Relaxed structures from a DFT study of Nb on Ga's site in GaP (F-43m)

They can include metastable forms and reference structures, such as a clean host or a free molecule. Learned potentials proposed many of the starting structures, and made any amorphous part.

A periodic cell (Ga26NbP27, charge +2), relaxed in r2SCAN with forces of up to 0.19 eV/Å left:
54
Lattice="-8.178 0 8.178 0 8.178 8.178 -8.178 8.178 0" pbc="T T T"
Ga -5.402 5.414 0.04
Ga -2.757 2.766 0.06
Ga -5.451 2.743 2.73
Ga -2.733 5.454 2.732
Ga -2.775 0.068 2.774
Ga -0.054 2.769 2.758
Ga -8.143 5.411 2.777
Ga -5.417 8.139 2.761
P -4.088 4.093 4.09
P -6.82 6.818 4.104
P -9.537 9.545 4.105
Ga -5.403 0.068 5.402
Ga -2.728 2.74 5.447
Ga -8.125 2.765 5.423
Ga -0.042 5.412 5.397
Ga -5.447 5.454 5.444
Ga -2.757 8.136 5.421
Ga -10.892 5.467 5.466
Ga -8.178 8.184 5.465
Ga -5.463 10.9 5.463
P -6.817 4.111 6.817
P -9.538 6.824 6.819
P -4.107 6.819 6.818
P -12.248 9.545 6.815
P -6.818 9.544 6.818
P -9.538 12.262 6.815
Ga -5.418 2.768 8.118
Ga -2.779 5.412 8.13
Ga -8.178 5.472 8.177
Ga -10.891 8.184 8.178
Ga -5.467 8.183 8.178
Ga -8.179 10.9 8.176
Nb -8.155 16.253 8.199
P -9.537 4.112 9.54
P -12.25 6.819 9.538
P -6.818 6.823 9.539
P -9.537 9.545 9.537
P -4.109 9.545 9.54
P -14.996 9.579 9.53
P -6.819 12.262 9.538
P -12.276 12.256 9.553
P -9.628 14.947 9.609
Ga -5.464 5.466 10.889
Ga -8.178 8.184 10.89
Ga -10.894 10.898 10.892
P -9.537 6.818 12.25
P -6.817 9.545 12.251
P -12.264 9.567 12.272
P -14.976 12.257 12.256
P -9.56 12.254 12.281
P -12.266 14.98 12.267
P -14.918 14.947 14.909
P -9.511 9.546 15.033
P -12.254 12.254 14.979

A periodic cell (Ga26NbP27, atomic moments summing to 1.4 μB), relaxed in r2SCAN with forces of up to 0.23 eV/Å left:
54
Lattice="-8.178 0 8.178 0 8.178 8.178 -8.178 8.178 0" pbc="T T T"
Ga -2.736 2.744 0.006
Ga -5.425 5.43 0.01
Ga -2.744 0.011 2.744
Ga -5.45 2.73 2.728
Ga -0.006 2.744 2.737
Ga -8.172 5.431 2.752
P -4.088 4.093 4.09
P -6.813 6.818 4.092
P -9.541 9.545 4.09
Ga -5.433 0.011 5.434
Ga -8.173 2.743 5.442
Ga -2.727 2.73 5.45
Ga -0.006 5.432 5.427
Ga -10.9 5.458 5.456
Ga -5.452 5.457 5.452
Ga -8.179 8.184 5.45
Ga -5.454 10.906 5.454
P -6.813 4.097 6.813
P -9.539 6.821 6.817
P -4.092 6.819 6.813
P -12.264 9.546 6.814
P -6.815 9.543 6.816
P -9.542 12.266 6.813
Ga -5.441 2.744 8.17
Ga -2.752 5.432 8.168
Ga -8.178 5.457 8.178
Ga -10.905 8.184 8.177
Ga -5.451 8.184 8.179
Ga -8.178 10.91 8.178
Nb -8.171 16.302 8.184
P -9.542 4.097 9.544
P -12.262 6.818 9.544
P -6.816 6.821 9.54
P -9.539 9.544 9.54
P -4.09 9.546 9.543
P -12.272 12.262 9.546
P -6.813 12.265 9.545
P -14.953 9.591 9.579
P -9.606 14.928 9.602
Ga -10.904 5.457 10.905
Ga -5.456 5.458 10.899
Ga -13.612 8.184 10.921
Ga -8.177 8.184 10.906
Ga -10.902 10.906 10.902
P -9.542 6.818 12.265
P -6.813 9.546 12.267
P -12.266 9.556 12.269
P -14.987 12.263 12.262
P -9.547 12.262 12.274
P -12.266 14.991 12.268
Ga -10.919 8.184 13.614
P -14.927 14.927 14.932
P -9.576 9.586 14.96
P -12.26 12.262 14.988

A periodic cell (Ga26NbP27, charge -2), relaxed in r2SCAN with forces of up to 0.22 eV/Å left:
54
Lattice="-8.178 0 8.178 0 8.178 8.178 -8.178 8.178 0" pbc="T T T"
Ga -2.732 5.449 2.72
P -4.097 4.07 4.083
P -6.82 6.794 4.071
P -9.551 9.527 4.067
Ga -5.455 5.449 5.45
Ga -8.187 8.166 5.426
Ga -10.922 10.865 5.441
Ga -8.167 13.605 5.473
P -6.817 4.084 6.801
P -9.549 6.806 6.808
P -4.081 6.799 6.814
P -12.295 9.524 6.807
P -6.82 9.522 6.806
P -9.558 12.228 6.8
Ga -5.493 13.614 8.145
Nb -8.194 0.053 8.16
Ga -8.184 5.439 8.172
Ga -10.933 8.165 8.17
Ga -5.44 8.172 8.174
Ga -13.624 10.906 8.192
Ga -8.186 10.893 8.172
Ga -10.879 13.609 8.196
P -9.556 4.084 9.539
P -12.29 6.794 9.534
P -6.821 6.81 9.536
P -9.553 9.521 9.537
P -4.073 9.529 9.537
P -6.814 12.233 9.543
P -12.269 12.273 9.534
P -9.504 14.977 9.495
P -14.965 9.582 9.572
Ga -13.636 8.185 10.9
Ga -8.184 8.172 10.917
Ga -16.347 10.906 10.912
Ga -10.915 10.907 10.897
Ga -5.452 10.866 10.901
Ga -13.627 13.629 10.908
Ga -8.209 13.612 10.87
Ga -10.875 16.284 10.867
P -9.557 12.28 12.249
P -9.546 6.798 12.273
P -12.28 9.545 12.255
P -6.82 9.531 12.28
P -15 12.272 12.265
P -12.278 15.02 12.256
Ga -10.924 8.184 13.611
Ga -13.638 10.906 13.621
Ga -8.208 10.917 13.602
Ga -10.928 13.636 13.607
Ga -13.671 16.285 13.655
P -9.606 9.598 14.926
P -12.287 12.279 14.98
P -15.045 14.975 15.02
Ga -10.932 10.916 16.325

A periodic cell (Ga26NbP27, charge -2, atomic moments summing to 1.2 μB), relaxed in r2SCAN with forces of up to 0.16 eV/Å left:
54
Lattice="-8.178 0 8.178 0 8.178 8.178 -8.178 8.178 0" pbc="T T T"
Ga -8.157 10.907 2.752
P -4.085 4.077 4.093
P -6.811 6.804 4.08
P -9.542 9.53 4.075
Ga -8.174 8.176 5.44
Ga -2.743 8.164 5.434
Ga -5.452 5.45 5.458
Ga -10.907 10.875 5.451
Ga -8.147 13.633 5.49
P -6.81 4.077 6.816
P -9.54 6.812 6.815
P -4.074 6.797 6.822
P -12.281 9.527 6.813
P -6.806 9.534 6.816
P -9.545 12.25 6.81
Nb -8.224 0.194 8.133
Ga -8.177 5.444 8.179
Ga -10.917 8.174 8.182
Ga -5.435 8.174 8.18
Ga -13.606 10.904 8.2
Ga -8.173 10.908 8.183
Ga -2.762 10.925 8.167
Ga -10.863 13.632 8.213
Ga -5.487 13.634 8.155
P -9.54 4.077 9.546
P -12.28 6.804 9.543
P -6.811 6.811 9.546
P -9.542 9.534 9.548
P -4.067 9.528 9.547
P -12.257 12.277 9.549
P -9.45 15.001 9.466
P -14.917 9.581 9.623
P -6.799 12.25 9.558
Ga -10.902 5.45 10.902
Ga -13.617 8.184 10.919
Ga -8.178 8.175 10.92
Ga -10.908 10.906 10.918
Ga -5.44 10.867 10.914
Ga -13.615 13.631 10.919
Ga -8.197 13.636 10.874
Ga -10.853 16.269 10.862
P -9.536 6.797 12.279
P -12.263 9.538 12.27
P -6.808 9.528 12.287
P -14.984 12.279 12.279
P -9.549 12.292 12.253
P -12.265 15.021 12.268
Ga -13.616 10.905 13.625
Ga -8.185 10.929 13.588
Ga -10.915 13.631 13.619
Ga -13.674 16.268 13.678
P -9.678 9.659 14.845
P -12.279 12.289 14.987
P -15.072 15.002 15.082

A periodic cell (Ga26NbP27, charge -4), relaxed in r2SCAN with forces of up to 0.16 eV/Å left:
54
Lattice="-8.178 0 8.178 0 8.178 8.178 -8.178 8.178 0" pbc="T T T"
Ga -2.537 2.526 0.247
P -6.839 6.863 4.001
P -4.117 4.114 4.062
P -9.549 9.55 4.078
Ga -2.735 2.748 5.446
Ga -5.492 5.511 5.406
Ga -8.17 8.179 5.437
Ga -7.922 2.517 5.653
Ga -2.262 7.709 5.911
P -6.737 4.154 6.837
P -9.529 6.8 6.825
P -12.277 9.548 6.81
P -6.791 9.529 6.824
P -9.543 12.288 6.814
P -4.144 6.715 6.866
Ga -8.148 5.459 8.208
Ga -10.917 8.175 8.186
Ga -5.438 8.151 8.204
Ga -8.178 10.909 8.178
Ga -13.636 10.911 8.25
Ga -10.901 13.624 8.276
P -15.177 9.556 9.356
P -9.526 15.174 9.363
P -12.355 6.862 9.518
P -6.85 12.337 9.506
P -9.52 4.155 9.615
P -6.761 6.772 9.594
P -9.531 9.528 9.563
P -4.138 9.508 9.629
P -12.203 12.197 9.626
Ga -13.713 8.371 10.821
Ga -8.304 13.723 10.814
Ga -10.951 5.509 10.864
Ga -8.152 8.15 10.916
Ga -16.287 10.91 10.894
Ga -5.497 10.934 10.863
Ga -10.89 16.28 10.903
Ga -13.562 13.568 10.97
Ga -10.88 10.832 11.063
P -9.486 6.712 12.21
P -6.726 9.503 12.221
P -12.205 9.363 12.328
P -14.908 12.196 12.327
P -9.39 12.201 12.314
P -12.192 14.918 12.341
Ga -13.473 10.832 13.65
Ga -16.257 13.621 13.633
Ga -13.628 16.277 13.646
Ga -10.845 13.473 13.687
P -10.118 10.06 14.411
P -15.176 15.176 15.009
P -12.223 12.203 15.142
Nb -8.759 8.762 15.778
Ga -13.723 13.724 16.23

A periodic cell (Ga26NbP27, charge -3, atomic moments summing to 0.7 μB), relaxed in r2SCAN with forces of up to 0.20 eV/Å left:
54
Lattice="-8.178 0 8.178 0 8.178 8.178 -8.178 8.178 0" pbc="T T T"
Ga -2.768 2.778 0.104
P -6.821 6.84 4.03
P -4.095 4.094 4.083
P -9.545 9.53 4.078
Ga -8.069 2.778 5.411
Ga -5.467 5.489 5.426
Ga -8.161 8.176 5.442
Ga -10.901 10.897 5.455
Ga -2.235 7.745 5.943
P -6.767 4.117 6.82
P -9.537 6.81 6.82
P -12.277 9.53 6.812
P -6.784 9.53 6.822
P -9.536 12.26 6.82
P -4.113 6.714 6.882
Ga -8.168 5.449 8.188
Ga -10.913 8.178 8.197
Ga -5.431 8.153 8.193
Ga -13.649 10.87 8.223
Ga -8.168 10.901 8.186
Ga -10.903 13.572 8.276
P -9.506 15.102 9.357
P -12.325 6.841 9.534
P -15.071 9.489 9.465
P -6.824 12.3 9.534
P -9.537 4.116 9.588
P -6.781 6.784 9.574
P -9.533 9.532 9.572
P -4.094 9.535 9.576
P -12.249 12.178 9.609
Ga -8.254 13.728 10.794
Ga -10.932 5.49 10.889
Ga -8.162 8.153 10.925
Ga -13.615 8.315 10.921
Ga -16.313 10.872 10.885
Ga -5.465 10.9 10.891
Ga -13.592 13.574 10.941
Ga -10.863 16.278 10.863
Ga -10.916 10.823 11.036
P -9.473 6.713 12.243
P -9.496 12.311 12.223
P -6.778 9.534 12.261
P -14.924 12.179 12.285
P -12.251 14.992 12.283
P -12.126 9.359 12.408
Ga -13.5 10.823 13.617
Ga -16.259 13.572 13.631
Ga -10.896 13.583 13.637
Ga -13.669 16.279 13.67
P -9.926 10.028 14.6
P -12.312 12.312 15.039
P -15.177 15.105 15.027
Nb -8.576 8.601 15.957
Ga -13.742 13.729 16.281

A periodic cell (Ga26NbP27, charge -1, atomic moments summing to 0.7 μB), relaxed in r2SCAN with forces of up to 0.19 eV/Å left:
54
Lattice="-8.178 0 8.178 0 8.178 8.178 -8.178 8.178 0" pbc="T T T"
Ga -0.004 2.745 2.75
Ga -2.729 5.454 2.727
P -4.088 4.08 4.092
P -6.809 6.813 4.086
P -9.545 9.536 4.08
Ga -8.178 8.181 5.442
Ga -5.45 5.455 5.453
Ga -10.906 10.889 5.451
Ga -8.18 13.619 5.456
P -6.811 4.092 6.811
P -9.538 6.817 6.815
P -4.084 6.811 6.815
P -12.275 9.538 6.811
P -6.811 9.537 6.816
P -9.545 12.255 6.812
Nb -8.174 0.038 8.178
Ga -8.178 5.45 8.178
Ga -10.913 8.18 8.176
Ga -5.442 8.18 8.181
Ga -13.614 10.915 8.182
Ga -8.178 10.906 8.179
Ga -2.743 10.915 8.174
Ga -10.899 13.617 8.188
Ga -5.454 13.617 8.169
P -9.546 4.092 9.545
P -12.27 6.812 9.543
P -6.816 6.818 9.543
P -9.542 9.537 9.543
P -4.078 9.537 9.548
P -12.268 12.274 9.543
P -6.807 12.254 9.546
P -9.532 14.956 9.532
P -14.949 9.603 9.603
Ga -5.449 5.458 10.909
Ga -13.613 8.192 10.918
Ga -8.178 8.181 10.916
Ga -10.903 10.913 10.902
Ga -5.448 10.888 10.908
Ga -8.175 13.62 10.899
Ga -10.89 16.31 10.892
P -9.546 6.812 12.273
P -6.808 9.536 12.279
P -12.266 9.56 12.267
P -14.991 12.278 12.273
P -9.544 12.281 12.259
P -12.266 15.006 12.267
Ga -10.92 8.192 13.617
Ga -13.63 10.912 13.631
Ga -8.177 10.925 13.604
Ga -10.908 13.637 13.625
Ga -13.64 16.31 13.644
P -9.587 9.606 14.93
P -12.265 12.274 14.99
P -15 14.951 15

A periodic cell (Ga26NbP27, charge -1, atomic moments summing to 1.8 μB), relaxed in r2SCAN with forces of up to 0.19 eV/Å left:
54
Lattice="-8.178 0 8.178 0 8.178 8.178 -8.178 8.178 0" pbc="T T T"
Ga -8.184 5.452 2.734
P -4.086 4.086 4.091
P -6.806 6.812 4.089
P -9.539 9.539 4.091
Ga -8.172 8.176 5.449
Ga -2.75 8.166 5.427
Ga -5.456 5.449 5.458
Ga -10.899 10.904 5.456
P -6.813 4.077 6.817
P -9.54 6.814 6.818
P -4.087 6.806 6.814
P -12.265 9.54 6.816
P -6.811 9.542 6.816
P -9.539 12.274 6.816
Nb -8.216 0.085 8.144
Ga -8.177 5.446 8.178
Ga -13.625 5.454 8.171
Ga -10.909 8.177 8.185
Ga -5.445 8.178 8.175
Ga -13.621 10.903 8.196
Ga -8.175 10.914 8.181
Ga -10.901 13.634 8.195
P -9.538 4.077 9.543
P -12.268 6.81 9.549
P -6.812 6.812 9.542
P -9.539 9.543 9.544
P -4.086 9.541 9.544
P -12.265 12.263 9.544
P -6.81 12.274 9.547
P -14.924 9.555 9.613
P -9.543 14.966 9.565
Ga -10.898 5.449 10.9
Ga -13.608 8.181 10.926
Ga -8.18 8.177 10.909
Ga -16.338 10.904 10.915
Ga -10.907 10.904 10.916
Ga -5.453 10.903 10.903
Ga -13.627 13.624 10.906
Ga -10.9 16.342 10.904
P -9.541 6.807 12.268
P -12.263 9.544 12.271
P -6.812 9.54 12.269
P -14.987 12.262 12.269
P -9.546 12.269 12.268
P -12.265 14.996 12.269
Ga -13.617 10.904 13.627
Ga -8.187 10.918 13.609
Ga -16.339 13.633 13.629
Ga -10.903 13.623 13.631
Ga -13.632 16.343 13.634
P -9.658 9.617 14.872
P -12.266 12.27 14.991
P -14.973 14.968 14.989
Ga -10.923 10.917 16.346

A periodic cell (Ga26NbP27, charge +1, atomic moments summing to 0.7 μB), relaxed in r2SCAN with forces of up to 0.23 eV/Å left:
54
Lattice="-8.178 0 8.178 0 8.178 8.178 -8.178 8.178 0" pbc="T T T"
Ga -2.74 2.756 0.034
Ga -5.401 5.409 0.02
Ga -5.45 2.733 2.73
Ga -2.731 5.463 2.736
Ga -5.437 8.16 2.739
Ga -2.758 0.043 2.757
Ga -0.033 2.762 2.751
Ga -8.158 5.417 2.759
P -4.088 4.093 4.09
P -6.824 6.82 4.092
P -9.541 9.546 4.097
Ga -5.421 0.042 5.422
Ga -2.729 2.734 5.449
Ga -8.149 2.756 5.432
Ga -0.022 5.42 5.42
Ga -5.449 5.463 5.441
Ga -2.741 8.159 5.438
Ga -10.896 5.459 5.458
Ga -8.182 8.185 5.457
Ga -5.457 10.902 5.458
P -6.814 4.112 6.807
P -9.539 6.819 6.816
P -4.101 6.819 6.818
P -12.26 9.547 6.816
P -6.816 9.542 6.816
P -9.542 12.26 6.817
Ga -5.433 2.765 8.141
Ga -2.773 5.416 8.153
Ga -8.179 5.463 8.178
Ga -10.898 8.185 8.174
Ga -5.458 8.185 8.181
Ga -8.179 10.901 8.178
Nb -8.164 16.265 8.19
P -9.543 4.112 9.549
P -12.256 6.818 9.537
P -6.816 6.819 9.54
P -9.54 9.542 9.541
P -4.096 9.547 9.542
P -14.99 9.613 9.535
P -6.812 12.259 9.539
P -12.278 12.256 9.551
P -9.626 14.924 9.604
Ga -5.46 5.46 10.897
Ga -8.175 8.184 10.898
Ga -10.899 10.903 10.897
P -9.533 6.82 12.264
P -6.815 9.545 12.261
P -12.266 9.557 12.267
P -14.982 12.26 12.263
P -9.552 12.257 12.274
P -12.266 14.986 12.268
P -14.907 14.92 14.932
P -9.532 9.592 15.011
P -12.25 12.25 14.982

A periodic cell (Ga63NbP64, charge +2), relaxed in r2SCAN:
128
Lattice="-10.904 0 10.904 0 10.904 10.904 -10.904 10.904 0" pbc="T T T"
Ga -2.767 2.768 0.05
Ga -5.448 5.449 0.011
Ga -8.132 8.133 0.039
Ga -5.463 2.737 2.735
Ga -8.171 5.444 2.733
Ga -2.736 5.462 2.736
Ga -5.444 8.17 2.735
Ga -2.777 0.05 2.776
Ga -0.047 2.769 2.768
Ga -10.867 8.133 2.772
Ga -8.141 10.865 2.763
P -4.091 4.089 4.091
P -6.815 6.813 4.089
P -9.54 9.539 4.102
P -12.266 12.267 4.107
Ga -8.17 2.737 5.442
Ga -0.011 5.449 5.448
Ga -2.736 8.17 5.444
Ga -5.452 0.012 5.452
Ga -2.734 2.736 5.461
Ga -10.893 5.449 5.456
Ga -5.452 5.453 5.452
Ga -13.627 8.18 5.461
Ga -8.169 8.17 5.46
Ga -10.903 10.902 5.466
Ga -5.452 10.894 5.452
Ga -8.18 13.627 5.462
P -6.813 4.09 6.814
P -9.541 6.816 6.816
P -4.09 6.813 6.814
P -12.267 9.54 6.818
P -6.816 9.542 6.815
P -14.991 12.265 6.816
P -9.541 12.265 6.818
P -12.265 14.991 6.816
Ga -8.128 0.05 8.127
Ga -10.857 2.767 8.138
Ga -0.039 8.132 8.13
Ga -2.763 10.862 8.142
Ga -5.442 2.737 8.169
Ga -2.734 5.443 8.17
Ga -13.628 5.462 8.18
Ga -8.169 5.461 8.168
Ga -16.347 8.18 8.181
Ga -10.902 8.18 8.18
Ga -5.461 8.17 8.168
Ga -13.628 10.905 8.18
Ga -8.18 10.901 8.18
Ga -10.906 13.628 8.18
Ga -5.461 13.627 8.181
Ga -8.181 16.346 8.181
P -9.541 4.106 9.541
P -12.267 6.818 9.541
P -6.816 6.815 9.541
P -14.99 9.54 9.541
P -9.541 9.54 9.541
P -4.104 9.539 9.54
P -17.7 12.267 9.54
P -12.266 12.266 9.542
P -6.819 12.266 9.541
P -14.992 14.992 9.543
P -9.542 14.99 9.542
P -12.267 17.704 9.54
Ga -8.135 2.769 10.855
Ga -5.456 5.449 10.893
Ga -10.904 5.469 10.904
Ga -2.773 8.132 10.862
Ga -13.628 8.18 10.906
Ga -8.18 8.18 10.901
Ga -16.341 10.902 10.905
Ga -10.904 10.903 10.904
Ga -5.468 10.903 10.903
Ga -13.628 13.628 10.902
Ga -8.18 13.628 10.906
Ga -10.904 16.344 10.904
Nb -10.896 21.75 10.911
P -12.267 4.106 12.268
P -14.992 6.815 12.267
P -9.54 6.818 12.268
P -17.705 9.539 12.269
P -12.267 9.54 12.267
P -6.818 9.54 12.267
P -20.443 12.292 12.266
P -14.989 12.265 12.267
P -9.542 12.266 12.266
P -4.108 12.267 12.267
P -17.717 14.993 12.277
P -12.266 14.99 12.266
P -6.816 14.992 12.265
P -15.002 17.708 12.276
P -9.541 17.705 12.268
P -12.322 20.411 12.314
Ga -8.18 5.462 13.628
Ga -10.906 8.18 13.628
Ga -5.461 8.18 13.627
Ga -13.628 10.901 13.628
Ga -8.18 10.906 13.627
Ga -16.347 13.626 13.627
Ga -10.902 13.628 13.628
Ga -13.627 16.346 13.627
P -12.267 6.816 14.992
P -14.993 9.542 14.992
P -9.541 9.54 14.99
P -17.717 12.276 14.995
P -12.267 12.266 14.989
P -6.816 12.266 14.992
P -20.434 14.993 14.995
P -14.994 14.993 14.994
P -9.543 14.991 14.992
P -17.718 17.719 14.993
P -12.277 17.708 15.002
P -15.001 20.435 15.002
Ga -8.181 8.18 16.347
Ga -10.905 10.903 16.34
Ga -13.628 13.627 16.346
Ga -16.356 16.357 16.356
P -12.268 9.539 17.705
P -14.993 12.276 17.719
P -9.541 12.267 17.701
P -17.717 14.993 17.718
P -12.277 14.992 17.719
P -20.435 17.708 17.71
P -14.994 17.719 17.719
P -17.711 20.435 17.711
P -14.993 14.992 20.435
P -17.711 17.709 20.436
P -20.395 20.41 20.392
P -12.26 12.277 20.456

A periodic cell (Ga63NbP64, atomic moments summing to 1.4 μB), relaxed in r2SCAN:
128
Lattice="-10.904 0 10.904 0 10.904 10.904 -10.904 10.904 0" pbc="T T T"
Ga -2.742 2.74 0.001
Ga -5.451 5.45 0
Ga -8.155 8.153 0.002
Ga -2.744 0.001 2.744
Ga -5.453 2.725 2.727
Ga -0.001 2.74 2.742
Ga -8.176 5.449 2.727
Ga -2.726 5.452 2.726
Ga -10.902 8.154 2.748
Ga -5.45 8.175 2.726
Ga -8.159 10.903 2.745
P -4.088 4.087 4.089
P -6.814 6.813 4.09
P -9.539 9.538 4.092
P -12.268 12.267 4.091
Ga -2.726 8.175 5.449
Ga -8.177 2.725 5.45
Ga -2.727 2.725 5.453
Ga -10.904 5.45 5.452
Ga 0 5.449 5.451
Ga -5.452 5.45 5.452
Ga -13.629 8.178 5.456
Ga -8.178 8.175 5.454
Ga -10.904 10.903 5.451
Ga -5.452 10.901 5.452
Ga -8.179 13.627 5.453
P -6.815 4.087 6.815
P -9.542 6.812 6.815
P -4.089 6.813 6.814
P -12.265 9.541 6.816
P -6.814 9.538 6.815
P -14.994 12.264 6.813
P -9.542 12.264 6.816
P -12.267 14.992 6.814
Ga -8.159 0.001 8.159
Ga -10.904 2.74 8.162
Ga -5.451 2.725 8.176
Ga -2.728 5.449 8.177
Ga -13.628 5.452 8.18
Ga -8.177 5.452 8.178
Ga -16.351 8.177 8.178
Ga -10.903 8.177 8.178
Ga -5.454 8.175 8.178
Ga -0.002 8.154 8.155
Ga -13.631 10.904 8.177
Ga -8.178 10.902 8.178
Ga -2.744 10.903 8.159
Ga -10.905 13.629 8.177
Ga -5.453 13.627 8.179
Ga -8.178 16.35 8.178
P -9.539 4.088 9.539
P -12.265 6.814 9.542
P -6.815 6.812 9.542
P -14.992 9.541 9.542
P -9.541 9.54 9.541
P -4.091 9.538 9.538
P -17.716 12.266 9.539
P -12.267 12.266 9.54
P -6.816 12.264 9.542
P -14.994 14.991 9.54
P -9.541 14.989 9.541
P -12.268 17.713 9.539
Ga -8.162 2.74 10.902
Ga -10.904 5.449 10.903
Ga -5.452 5.45 10.904
Ga -13.63 8.177 10.904
Ga -8.178 8.177 10.904
Ga -2.748 8.154 10.9
Ga -16.356 10.903 10.903
Ga -10.904 10.904 10.904
Ga -5.451 10.903 10.904
Ga -13.631 13.629 10.903
Ga -8.177 13.629 10.905
Ga -10.904 16.354 10.904
Nb -10.902 21.791 10.905
P -12.268 4.088 12.269
P -14.992 6.812 12.266
P -9.543 6.814 12.265
P -17.715 9.538 12.269
P -12.266 9.54 12.267
P -6.816 9.541 12.266
P -20.403 12.306 12.308
P -14.992 12.264 12.266
P -9.54 12.265 12.267
P -4.091 12.267 12.268
P -17.711 14.999 12.269
P -12.266 14.989 12.266
P -6.813 14.991 12.267
P -15.003 17.706 12.271
P -9.539 17.713 12.269
P -12.315 20.393 12.314
Ga -8.179 5.453 13.628
Ga -10.904 8.177 13.63
Ga -5.456 8.178 13.629
Ga -13.63 10.902 13.63
Ga -8.177 10.904 13.631
Ga -16.354 13.628 13.629
Ga -10.903 13.629 13.631
Ga -13.63 16.35 13.629
P -12.265 6.812 14.993
P -14.993 9.538 14.993
P -9.542 9.541 14.992
P -17.71 12.268 15.002
P -12.265 12.264 14.992
P -6.813 12.264 14.994
P -20.442 14.999 15
P -14.993 14.989 14.994
P -9.54 14.992 14.994
P -17.719 17.716 14.992
P -12.271 17.706 15.004
P -15.002 20.44 15.002
Ga -8.178 8.178 16.351
Ga -10.904 10.903 16.357
Ga -13.628 13.627 16.355
Ga -16.356 16.354 16.356
Ga -16.356 21.805 16.356
P -12.269 9.538 17.716
P -15.001 12.268 17.71
P -9.539 12.267 17.717
P -17.718 14.989 17.718
P -12.269 14.999 17.712
P -20.44 17.706 17.708
P -14.991 17.715 17.72
P -17.709 20.44 17.71
P -12.307 12.305 20.405
P -15 14.998 20.443
P -17.707 17.706 20.44
P -20.397 20.393 20.397

A periodic cell (Ga63NbP64, charge -2), relaxed in r2SCAN:
128
Lattice="-10.904 0 10.904 0 10.904 10.904 -10.904 10.904 0" pbc="T T T"
P -4.089 4.087 4.088
P -6.818 6.814 4.087
P -9.546 9.533 4.083
P -12.271 12.259 4.08
Ga -8.187 8.184 5.444
Ga -10.906 10.902 5.439
Ga -13.623 13.617 5.44
Ga -5.453 5.452 5.451
Ga -5.453 10.906 5.451
P -6.816 4.087 6.815
P -9.538 6.813 6.814
P -4.088 6.814 6.816
P -12.269 9.54 6.811
P -6.815 9.536 6.815
P -14.996 12.271 6.812
P -9.543 12.264 6.811
P -12.272 14.991 6.811
Ga -8.185 5.444 8.184
Ga -10.907 8.175 8.173
Ga -5.444 8.183 8.186
Ga -13.635 10.903 8.173
Ga -8.176 10.905 8.175
Ga -16.369 13.616 8.185
Ga -10.905 13.632 8.173
Ga -13.623 16.359 8.186
P -9.54 4.084 9.54
P -12.267 6.812 9.542
P -6.815 6.813 9.537
P -14.997 9.54 9.539
P -9.541 9.538 9.54
P -4.082 9.533 9.546
P -17.729 12.259 9.537
P -12.269 12.266 9.539
P -6.812 12.264 9.542
P -14.998 14.99 9.535
P -9.541 14.992 9.54
P -12.268 17.715 9.54
Nb -10.91 0.035 10.899
Ga -10.904 5.441 10.904
Ga -13.635 8.175 10.901
Ga -8.174 8.175 10.906
Ga -16.369 10.901 10.902
Ga -10.905 10.903 10.903
Ga -5.44 10.9 10.905
Ga -19.077 13.622 10.922
Ga -13.635 13.633 10.903
Ga -8.175 13.632 10.903
Ga -16.356 16.356 10.909
Ga -10.905 16.361 10.903
Ga -13.616 19.073 10.933
P -12.268 4.084 12.269
P -14.994 6.813 12.27
P -9.542 6.813 12.266
P -17.726 9.534 12.261
P -12.268 9.538 12.267
P -6.813 9.54 12.268
P -20.416 12.285 12.299
P -14.997 12.264 12.265
P -9.541 12.266 12.267
P -4.08 12.258 12.271
P -17.713 15.003 12.26
P -12.268 14.992 12.267
P -6.811 14.99 12.271
P -15.006 17.709 12.265
P -9.541 17.714 12.267
P -12.246 20.429 12.252
Ga -13.624 5.443 13.623
Ga -16.365 8.184 13.621
Ga -10.902 8.175 13.634
Ga -19.077 10.911 13.635
Ga -13.633 10.905 13.632
Ga -8.174 10.903 13.634
Ga -21.791 13.624 13.636
Ga -16.363 13.633 13.628
Ga -10.905 13.632 13.633
Ga -5.44 13.617 13.622
Ga -19.08 16.352 13.633
Ga -13.635 16.36 13.631
Ga -8.186 16.358 13.621
Ga -16.351 19.08 13.636
Ga -10.931 19.07 13.621
Ga -13.61 21.76 13.613
P -12.271 6.813 14.993
P -14.994 9.536 14.992
P -9.54 9.54 14.996
P -17.711 12.267 15.001
P -12.266 12.263 14.996
P -6.813 12.271 14.995
P -20.451 15.003 15
P -14.994 14.99 14.992
P -9.538 14.991 14.996
P -17.719 17.719 14.992
P -12.271 17.708 15.005
P -15.001 20.455 14.999
Ga -19.084 13.633 16.349
Ga -13.638 19.081 16.349
Ga -13.623 8.183 16.363
Ga -10.903 10.9 16.369
Ga -13.63 13.632 16.36
Ga -8.186 13.617 16.367
Ga -21.803 16.356 16.356
Ga -16.357 16.355 16.355
Ga -10.91 16.357 16.355
Ga -19.076 19.08 16.361
Ga -16.357 21.799 16.355
P -12.263 9.532 17.726
P -15.003 12.266 17.709
P -9.537 12.258 17.727
P -17.72 14.99 17.719
P -12.263 15.003 17.71
P -20.446 17.709 17.705
P -14.994 17.719 17.718
P -17.713 20.455 17.711
Ga -13.638 10.91 19.075
Ga -16.352 13.632 19.082
Ga -10.918 13.628 19.073
Ga -19.081 16.36 19.078
Ga -13.633 16.353 19.079
Ga -21.781 19.071 19.094
Ga -16.363 19.081 19.074
Ga -19.1 21.76 19.102
P -12.306 12.298 20.404
P -15.002 15.003 20.449
P -17.708 17.709 20.442
P -20.463 20.429 20.463
Ga -13.638 13.627 21.793
Ga -16.358 16.357 21.802
Ga -19.093 19.072 21.78
